DFT results

Within HSEsol, Sc4Sr3O9 [#146] is found to have a calculated min. direct gap of 5.14 eV, a calculated density of 4.57 g/cm³ and a decomposition energy (negative if stable) of 43 meV atom⁻¹.
ScAsO3 [#160] was studied in hybrid DFT (HSE06), where its calculated min. direct gap equals 5.83 eV, its calculated electronic band gap E_g with SOC included equals 5.68 eV, its calculated density equals 3.83 g/cm³ and its decomposition energy (negative if stable) equals 28 meV atom⁻¹.
tetradymite-type Bi2Te2Se was studied in hybrid DFT (HSE06), where its calculated min. direct gap equals 0.56 eV and its calculated electronic band gap E_g with SOC included equals 0.30 eV. In the lab, it shows a band gap of 0.3 eV (n-type) and a band gap of 0.3 eV.
Rb2GeTe5 [#140] was studied in hybrid DFT (HSE06), where its calculated min. direct gap equals 0.76 eV and its calculated electronic band gap E_g with SOC included equals 0.70 eV.
Nb2O13Se4 [#7] was studied in hybrid DFT (HSE06), where its calculated min. direct gap equals 3.71 eV.
Within B3LYP, antifluorite Mg2Ge [Fm-3m] is found to have a calculated min. direct gap of 2.03 eV, a calculated density of 3.06 g/cm³ and a decomposition energy (negative if stable) of -136 meV atom⁻¹. Experiment gives Mg2Ge (Fm-3m) a smallest direct gap of 1.64 eV and a density of 3.09 g/cm³ (298 K).
Within hybrid DFT (HSE06), ordered Mg0.75Zn0.25S [#221] is found to have a calculated min. direct gap of 1.40 eV.
orthorhombic ZnAs was studied in hybrid DFT (HSE06), where its calculated min. direct gap equals 1.38 eV and its calculated electronic band gap E_g with SOC included equals 0.91 eV. When ZnAs (Pbca) is measured, the band gap is 0.9 eV (diffuse reflectance).
Bi2CaO4 [#15] was studied in hybrid DFT (HSE06), where its calculated min. direct gap equals 3.93 eV, its calculated electronic band gap E_g with SOC included equals 3.76 eV, its calculated density equals 6.78 g/cm³ and its decomposition energy (negative if stable) equals -23 meV atom⁻¹.
BiBaS2F [#129] was studied in HSE06+D3, where its calculated min. direct gap equals 1.27 eV, its calculated electronic band gap E_g with SOC included equals 0.76 eV, its calculated density equals 6.03 g/cm³ and its decomposition energy (negative if stable) equals 38 meV atom⁻¹.
CsNaTe [P4/nmm] was studied in hybrid DFT (HSE06), where its calculated min. direct gap equals 2.89 eV and its calculated electronic band gap E_g with SOC included equals 2.54 eV.
Within HSEsol, Ca5Pb2SnBr16 [Cm] is found to have a calculated min. direct gap of 3.77 eV, a calculated density of 3.94 g/cm³ and a decomposition energy (negative if stable) of 12 meV atom⁻¹.
Mo4Sm2CaO16 [#15] was studied in hybrid DFT (HSE06) (remark: 4f levels left out), where its calculated min. direct gap equals 4.95 eV and its calculated electronic band gap E_g with SOC included equals 4.94 eV.
Within HSEsol, In2O5P [#2] is found to have a calculated min. direct gap of 3.73 eV, a calculated density of 5.78 g/cm³ and a decomposition energy (negative if stable) of -11 meV atom⁻¹.
Within hybrid DFT (HSE06), Zr3WN6 [Ia-3] is found to have a calculated min. direct gap of 1.87 eV.
Te2O3F2 [#2] was studied in hybrid DFT (HSE06), where its calculated min. direct gap equals 4.82 eV.